When trigonal V₂TiMo₃C₆ in P3m1 is calculated with HSE06, the formation enthalpy is -0.3 eV/atom.

We ran PBEsol on NbTa2C2 in R-3m and found that its formation enthalpy is -0.7 eV/atom.

When stannite CoCu₂SiS₄ is calculated with SevenNet-l3i5 (machine-learned potential) (remark: not the ground state), the formation enthalpy is -0.4 eV/atom.

We ran HSE06 on L10 CuPd (remark: doubtful: it includes the strain energy of another functional's geometry) and found that its formation enthalpy is -0.2 eV/atom. In experiments on CuPd (Pm-3m), the formation enthalpy is -25.3 kJ/mol.

When orthorhombic PdKRbBr₄ in Pmmm is calculated with LDA (remark: doubtful: it includes the strain energy of another functional's geometry), the formation enthalpy is -1.4 eV/atom.

We ran LDA on orthorhombic Ir₃Nb₂ in Immm and found that its formation enthalpy is -0.5 eV/atom.

When In2Ga3P4Sb in Cm is calculated with HSE06, the formation enthalpy is -0.4 eV/atom.

When orthorhombic Al₃GaInSb₅ in Imm2 is calculated with LAK (remark: doubtful: it includes the strain energy of another functional's geometry), the formation enthalpy is -0.2 eV/atom.

We ran rev-vdW-DF2 on Sc4ZrCu in P4/mmm (remark: doubtful: it includes the strain energy of another functional's geometry) and found that its formation enthalpy is -0.1 eV/atom.

When monoclinic MoVGe₄ in C2/m is calculated with optB88-vdW (remark: doubtful: it includes the strain energy of another functional's geometry), the formation enthalpy is -0.1 eV/atom.

When monoclinic PtMo₃ in P2/m is calculated with PET-OMat-S (machine-learned potential), the formation enthalpy is 0.0 eV/atom.

We ran BEEF-vdW on tetragonal GaAl₂Zr in P4/mmm (remark: doubtful: it includes the strain energy of another functional's geometry) and found that its formation enthalpy is -0.4 eV/atom.